Simulation summary

## Ag₄TeO₅ (C2/c)
DFT-HSE06 results
calculated direct band gap: 1.00 eV
calculated E_g^SOC: 0.99 eV
calculated E_g^dir (with SOC): 0.99 eV

## Fe4O3F5 (Imm2)
r²SCAN+U results
calculated direct band gap: 1.05 eV

## La₂SbO₅F (P2₁/c)
DFT-HSE06 results
calculated direct band gap: 5.72 eV
calculated E_g^SOC: 5.64 eV
calculated E_g^dir (with SOC): 5.71 eV

## C₁₇H₁₂ClNO₂ (P1̄)
r²SCAN+rVV10 results
calculated direct band gap: 1.88 eV

## Na₂Ca₂IrO₆ (C2/m)
DFT-HSE06 results
calculated direct band gap: 2.41 eV

## LiGaZrCl₆ (P3̄1c)
DFT-HSE06 results
calculated direct band gap: 3.20 eV
calculated E_g^SOC: 2.96 eV

## RbMgPuCl6 (P-31c)
DFT-HSE06 results
calculated direct band gap: 3.67 eV

## monoclinic Ba₂BiSbO₆
GW (G0W0 from r²SCAN) results
calculated direct band gap: 4.37 eV
quasiparticle weight at the valence band maximum: 0.78
spectral weight of the quasiparticle peak at the CBM: 0.82
calculated E_g^SOC: 2.95 eV
calculated E_g^dir (with SOC): 4.11 eV

## C₉H₁₂N₂O₃ (P1̄)
DFT-HSE06 results
calculated direct band gap: 4.52 eV
calculated E_g^SOC: 4.52 eV

## Ba2HfS4 (P21/m)
r²SCAN+rVV10 results
calculated direct band gap: 2.86 eV
calculated E_g^SOC: 2.86 eV

## MgTa2O6 (P42/mnm)
DFT-HSE06 results
calculated direct band gap: 4.49 eV
calculated E_g^SOC: 4.45 eV
calculated E_g^dir (with SOC): 4.49 eV
expt.: optical gap = 4.28 eV (at an unstated temperature, from the absorption edge in transmission, on a single crystal), band gap = 4.28 eV (absorption edge in optical transmission)

## CaZnSnO₄ (Imma)
DFT-HSE06 results
calculated direct band gap: 3.43 eV
calculated E_g^SOC: 3.37 eV
calculated E_g^dir (with SOC): 3.43 eV